Computed values

[hybrid DFT (HSE06)] CuK3S2 (R-3c): theoretical energy gap = 3.26 eV
[an optimally tuned hybrid with spin-orbit coupling] chalcopyrite GaAgS2: theoretical energy gap = 2.61 eV [measured: band gap = 2.76 eV (298 K)]
[DFT (r2SCAN)] Sc8Ti9SnB36 (R-3m): theoretical energy gap = 0.00 eV
[r2SCANh] AlZnPS (R3m): theoretical energy gap = 3.08 eV
[DD-r2SCANH with spin-orbit coupling] Cd7Ga8SnP8S8 (P1): theoretical energy gap = 1.58 eV
[hybrid DFT (HSE06)] tellurite (TeO2): theoretical energy gap = 3.32 eV [measured: optical gap = 3.7 eV (optical absorption)]
[hybrid DFT (HSE06)] elpasolite AlNaK2F6: theoretical energy gap = 9.51 eV
[r2SCANh] Al7AsTe16O44 (P1): theoretical energy gap = 3.69 eV
[DFT (r2SCAN)] RhNb2Hf2 (I4/mmm): theoretical energy gap = 0.00 eV
[hybrid DFT (HSE06)] Zn4Se3S (R3m): theoretical energy gap = 2.52 eV
[hybrid DFT (HSE06)] Y2MgSe4 (Fd-3m): theoretical energy gap = 2.17 eV
[GW (G₀W₀@r2SCAN)] La4Bi2O9 (P1), start: r²SCAN: theoretical energy gap = 4.15 eV
[hybrid DFT (HSE06)] CdSb4Se7 (C2/m): theoretical energy gap = 0.68 eV
[hybrid DFT (HSE06)] Mg56Si7CN48 (F222): theoretical energy gap = 2.74 eV
[DFT (r2SCAN)] AlZnPt2 (Fm-3m): theoretical energy gap = 0.00 eV
[an optimally tuned hybrid with spin-orbit coupling] GaHg2AgS4 (I-42m): theoretical energy gap = 1.37 eV